Computed values

Crystal & Symmetry & Case & Functional & Remark & Highest-frequency Γ mode without LO–TO splitting [cm⁻¹] & expt. \\
\hline
SnSiO4 & P21 & - & MACE-MPA-0+D3(BJ) (machine-learned potential) & without LO-TO splitting & 1043 & - \\
WS2 & P63/mmc & on the lattice of WSe2 & optB88-vdW & without LO-TO splitting & 393 & WS2 (P63/mmc): highest zone-centre phonon 438 cm⁻¹ (at 300 K, by infrared reflectance, on a pressed pellet) \\
GaSb₂Sc & No. 156 & constrained to the AlGaSb₂ lattice & DFT (PBEsol) & without LO-TO splitting & 259 & - \\
B₂MnNb₂ & No. 127 & - & MACE-MPA-0 (machine-learned potential) & without LO-TO splitting & 665 & - \\